Crystal & Symmetry & System & Theory & Remark & Result & measured \\
\hline
Zr3AlN & Cmcm & -0.8% biaxial strain in the (010) plane & r²SCAN & - & unit-cell parameter a 3.345 angstrom; b 11.62 angstrom; c-axis lattice parameter 8.915 angstrom; crystal density 6.028 g/cm^3; average nearest-neighbor distance 2.388 angstrom; minimum distance from N to its nearest neighbors 2.260 angstrom & Zr3AlN (Cmcm): a = 3.369, b = 11.498, c = 8.982 Å (single crystal, single-crystal X-ray diffraction, on the paper's own axes) \\
GaAlSe3 & Cmc21 & +1% uniaxial strain along [001] & r2SCAN+D3(BJ) & - & unit-cell parameter a 3.778 angstrom; b 19.71 angstrom; c-axis lattice parameter 6.286 angstrom; crystal density 4.735 g/cm^3; average nearest-neighbor distance 2.411 angstrom; minimum distance from Se to its nearest neighbors 2.368 angstrom & - \\
ScIn$_3$AlN$_5$ & Imm2 & biaxial ε$_∥$ = +2%, (001) plane & HSE06 & - & unit-cell parameter a 3.500 angstrom; b 3.498 angstrom; c-axis lattice parameter 23.27 angstrom; crystal density 5.670 g/cm^3; average nearest-neighbor distance 2.084 angstrom; minimum distance from N to its nearest neighbors 1.957 angstrom & - \\
V$_2$CrMo$_3$Mn$_6$ & I4mm & - & r²SCAN & - & unit-cell parameter a 4.061 angstrom; c-axis lattice parameter 17.88 angstrom; crystal density 8.690 g/cm^3; average nearest-neighbor distance 2.470 angstrom; minimum distance from Mn to its nearest neighbors 2.427 angstrom; longest Mn bond length in the first coordination shell 2.872 angstrom & - \\
CaMgNiGa2 & P4/mmm & at 1.5 GPa & r²SCAN & - & unit-cell parameter a 4.556 angstrom; c-axis lattice parameter 4.664 angstrom; crystal density 4.503 g/cm^3; average nearest-neighbor distance 2.477 angstrom; minimum distance from Ca to its nearest neighbors 3.221 angstrom; longest Ca bond length in the first coordination shell 3.260 angstrom & - \\
TiMnV$_4$Mo$_2$ & Pmmn & - & r²SCAN & - & unit-cell parameter a 3.017 angstrom; b 4.382 angstrom; c-axis lattice parameter 16.79 angstrom; crystal density 7.458 g/cm^3; average nearest-neighbor distance 2.523 angstrom; minimum distance from Ti to its nearest neighbors 2.660 angstrom & - \\
In2Al6As6BiSb & Cm & - & HSE06 & - & unit-cell parameter a 28.48 angstrom; b 4.181 angstrom; c-axis lattice parameter 7.233 angstrom; crystal density 4.671 g/cm^3; average nearest-neighbor distance 2.516 angstrom; β (conventional cell) 104.7 ° & - \\
Sc$_4$GaC$_2$Sb & P$\bar{6}$m2 & - & r²SCAN & - & unit-cell parameter a 3.364 angstrom; c-axis lattice parameter 14.36 angstrom; crystal density 4.667 g/cm^3; average nearest-neighbor distance 2.477 angstrom & - \\
Hf$_3$Co$_2$Cu$_3$ & P$\bar{6}$2m & - & r²SCAN & - & unit-cell parameter a 6.652 angstrom; c-axis lattice parameter 3.159 angstrom; crystal density 11.57 g/cm^3; average nearest-neighbor distance 2.559 angstrom & - \\
Ni4Pt4Cu & I4/mmm & -1.5% biaxial strain in the (110) plane & PBEsol & - & unit-cell parameter a 7.933 angstrom; c-axis lattice parameter 3.614 angstrom; crystal density 15.76 g/cm^3; average nearest-neighbor distance 2.546 angstrom; minimum distance from Cu to its nearest neighbors 2.570 angstrom; longest Cu bond length in the first coordination shell 2.718 angstrom & - \\
MnFe$_3$ & R$\bar{3}$m & - & PBEsol & - & unit-cell parameter a 7.885 angstrom; c-axis lattice parameter 2.389 angstrom; crystal density 8.614 g/cm^3; average nearest-neighbor distance 2.389 angstrom; minimum distance from Fe to its nearest neighbors 2.389 angstrom; longest Fe bond length in the first coordination shell 2.412 angstrom & - \\
Co$_3$CuNi$_4$ & Cm & biaxial ε$_∥$ = +1.5%, (001) plane & r²SCAN & - & unit-cell parameter a 16.47 angstrom; b 2.485 angstrom; c-axis lattice parameter 4.301 angstrom; crystal density 9.010 g/cm^3; average nearest-neighbor distance 2.451 angstrom; minimum distance from Co to its nearest neighbors 2.411 angstrom & - \\
Ti2Sn & P63/mmc & +3% uniaxial strain along [11-20] & r²SCAN & - & unit-cell parameter a 4.724 angstrom; c-axis lattice parameter 5.609 angstrom; crystal density 6.440 g/cm^3; average nearest-neighbor distance 2.759 angstrom; minimum distance from Sn to its nearest neighbors 2.736 angstrom; longest Sn bond length in the first coordination shell 3.120 angstrom & unstrained Ti2Sn (P63/mmc): a = 4.653, c = 5.7 Å (diffraction) \\
NbCrN & P4/nmm & - & r²SCAN & - & unit-cell parameter a 3.006 angstrom; c-axis lattice parameter 7.359 angstrom; crystal density 7.936 g/cm^3; average nearest-neighbor distance 2.080 angstrom; minimum distance from Nb to its nearest neighbors 2.147 angstrom; longest Nb bond length in the first coordination shell 2.326 angstrom & a = 3.037, c = 7.391 Å (Z-phase) \\
Hf3Zr3FeBi2 & P-62m & - & r²SCAN & - & unit-cell parameter a 7.855 angstrom; c-axis lattice parameter 3.648 angstrom; crystal density 10.93 g/cm^3; average nearest-neighbor distance 2.831 angstrom & - \\
Nb$_4$CoPt$_3$Al$_4$ & Pm & uniaxial strain ∥ [010]: -2.4% & r²SCAN & - & unit-cell parameter a 6.649 angstrom; b 3.678 angstrom; c-axis lattice parameter 7.561 angstrom; crystal density 10.09 g/cm^3; average nearest-neighbor distance 2.508 angstrom; minimum distance from Pt to its nearest neighbors 2.403 angstrom & - \\
La$_2$CuSn$_6$ & Amm2 & biaxial ε$_∥$ = +2%, (001) plane & r²SCAN & - & unit-cell parameter a 4.642 angstrom; b 4.585 angstrom; c-axis lattice parameter 23.57 angstrom; crystal density 6.977 g/cm^3; average nearest-neighbor distance 2.862 angstrom; minimum distance from Cu to its nearest neighbors 2.517 angstrom & - \\
Be$_2$Cd$_3$SSe$_4$ & I$\bar{4}$m2 & biaxial ε$_∥$ = -1.5%, (001) plane & HSE06 & - & unit-cell parameter a 3.879 angstrom; c-axis lattice parameter 30.10 angstrom; crystal density 5.156 g/cm^3; average nearest-neighbor distance 2.427 angstrom; minimum distance from Se to its nearest neighbors 2.273 angstrom; longest Se bond length in the first coordination shell 2.610 angstrom & - \\
Ni$_3$Cd & I4/mmm & FM spin arrangement & PBEsol & - & unit-cell parameter a 3.680 angstrom; c-axis lattice parameter 14.61 angstrom; crystal density 9.682 g/cm^3; average nearest-neighbor distance 2.590 angstrom & - \\
Sr$_2$NiO$_2$Cl$_2$ & I4/mmm & alternating spin-up and spin-down (001) planes & PBEsol & - & unit-cell parameter a 3.855 angstrom; c-axis lattice parameter 16.00 angstrom; crystal density 4.704 g/cm^3; average nearest-neighbor distance 2.404 angstrom & Sr2NiO2Cl2 (I4/mmm): a = 4.039 Å (295 K, synchrotron powder XRD) \\
CCl$_2$F$_3$I & Cmce & uniaxial strain ∥ [001]: +2.4% & r2SCAN+D3(BJ) & - & unit-cell parameter a 6.851 angstrom; b 7.956 angstrom; c-axis lattice parameter 21.85 angstrom; crystal density 2.976 g/cm^3; average nearest-neighbor distance 1.782 angstrom; minimum distance from F to its nearest neighbors 1.311 angstrom & - \\
C$_4$H$_{10}$N$_2$O$_2$ & Pnma & biaxial ε$_∥$ = +1.6%, (100) plane & HSE06+D3 & - & unit-cell parameter a 9.243 angstrom; b 9.403 angstrom; c-axis lattice parameter 7.936 angstrom; crystal density 1.138 g/cm^3; average nearest-neighbor distance 1.111 angstrom; minimum distance from O to its nearest neighbors 1.263 angstrom & C4H10N2O2 (Pnma): a = 10.051, b = 9.213, c = 7.795 Å (293 K, diffraction, on the paper's own axes) \\
PuRuB$_4$ & Cmmm & uniaxial strain ∥ [010]: +3% & PBEsol & not the ground state & unit-cell parameter a 7.302 angstrom; b 9.652 angstrom; c-axis lattice parameter 3.439 angstrom; crystal density 10.64 g/cm^3; average nearest-neighbor distance 1.986 angstrom; minimum distance from B to its nearest neighbors 1.750 angstrom & - \\
LaRhAuGa$_2$ & P4/nmm & - & r²SCAN & doubtful: the k-mesh, or the interpolation on it, may be too coarse & unit-cell parameter a 4.443 angstrom; c-axis lattice parameter 10.10 angstrom & - \\